Simulation summary

According to revPBE, vanadium titanium carbide (V2TiC3) in P-3m1 (lattice parameters set to Ta2TiC3 values) has an electronic DOS in a window of about ±0.2 eV centered on the Fermi energy of 0.516 states/eV per atom. At the GGA-PBEsol level, CsGaTe2 in C2/c shows a unit-cell edge length a of 11.83 Å, a lattice parameter b of 11.83 Å, a unit-cell edge length c of 17.85 Å, a crystallographic density D_x of 4.936 g/cm^3, a mean NN distance of 2.921 Å and a conventional unit cell angle β of 99.53 deg. According to GGA-PBE, indium metaphosphate in Cc has an electron effective mass of 0.62 m_0. According to r²SCAN, ZrSiCSn in P3m1 has a volume of 19.2 A^3/atom. At the GGA-PBE level, zirconium titanium palladium silicide (Zr2TiPdSi4) in Pm ((001) biaxial strain, ε_∥ = -3.6%, ε_⊥ = 0) shows a mean NN distance of 2.453 Å, a shortest bond length from Zr to its first coordination sphere of 2.574 Å and a longest Zr–neighbour distance in the first coordination sphere of 3.235 Å. At the r²SCAN level, gallium yttrium nitride (GaY3N4) in P-43m shows an E_form of -1.28 eV/atom. At the SCAN level, AgPbN in P63mc (remark: doubtful) shows an electronic DOS in a window of about ±0.2 eV centered on the Fermi energy of 0.073 states/eV per atom. At the GGA-PBE level, ordered Mg0.375Cd0.125Zn0.5O in Pm (shear strain of +3% between the [001] and [010] directions) shows a calculated lowest direct band-gap energy E_dir of 1.226 eV. According to optB88-vdW, ordered Zn0.5Cd0.5Te in P3m1 has an electron effective mass of 0.06 m_0. At the MACE-MPA-0 (machine-learned potential) level, W4FeNiB4 in C2/m (-3% biaxial strain in the (100) plane) shows a volume of 10.1 A^3/atom. At the RPBE level, potassium lanthanum titanium oxide (KLaTi2O6) in Amm2 (+0.5% equibiaxial strain in (001)) shows a volume of 12.9 A^3/atom. According to r²SCAN, ordered In0.75Al0.25Sb in Cm has a volume of 33.7 A^3/atom. According to PBE+D3, SnSiC2 in P3m1 (P3m1 order with 38% unlike pairs) has a harmonic mean of the directional hole effective masses of 0.507 m_0. According to PET-OMat-S (machine-learned potential), Ag6SiCrO8 in R3 has a C11 of 46.64 GPa, a C12 of 35.54 GPa, a C13 of 48.11 GPa, a C33 of 84.25 GPa and a C44 of -10.96 GPa. According to MACE-MPA-0 (machine-learned potential), ordered Hf0.25Zr0.25Ti0.5O2 in Pm (shear strain of +1.5% between the [001] and [010] directions) has an elastic strain energy of 0.566 meV per atom and a σ_shear of 0.626 GPa. According to PET-OMAD-S (machine-learned potential), lautite (CuAsS) in Pnma (+1% equibiaxial strain in (001)) has an elastic strain energy of 0.992 meV per atom and an average in-plane normal stress (+ tensile, − compressive) of 0.834 GPa. According to WC, Ta4AlGeC2 in P-6m2 has an electronic DOS in a window of about ±0.2 eV centered on the Fermi energy of 0.346 states/eV per atom. At the LDA (VWN) level, KCrH3 in Pm-3m shows a largest atomic spin magnetic moment of 3.576 μ_B. According to EAM (force field), intermetallic NiAg in P4/mmm has a C44 of 58.61 GPa, an isotropic Poisson ratio (VRH) of 0.366, a longitudinal sound speed in the polycrystalline material of 4.316 km/s, a polycrystalline transverse sound velocity of 1.987 km/s and a Debye temperature from elastic constants of 273.0 K. According to GGA-PBE, AlBiO2Te in I4mm has an E_form of -1.25 eV/atom. At the PBE+D3(BJ) level, Sn5S2Se8 in P-3m1 shows an E_form of -0.40 eV/atom. At the revTPSS level, HfLaNO2 in Pmma (pressure: 12 GPa) shows an electron effective mass of 0.47 m_0. At the r²SCAN level, NiPtGeSi in P4mm (remark: doubtful) shows an electronic DOS in a window of about ±0.2 eV centered on the Fermi energy of 0.205 states/eV per atom. According to GGA-PBE, titanium nickel antimonide (TiNiSb) in F-43m has a volume of 17.6 A^3/atom. Experiment gives it a volume of 16.92 Å³/atom (diffraction).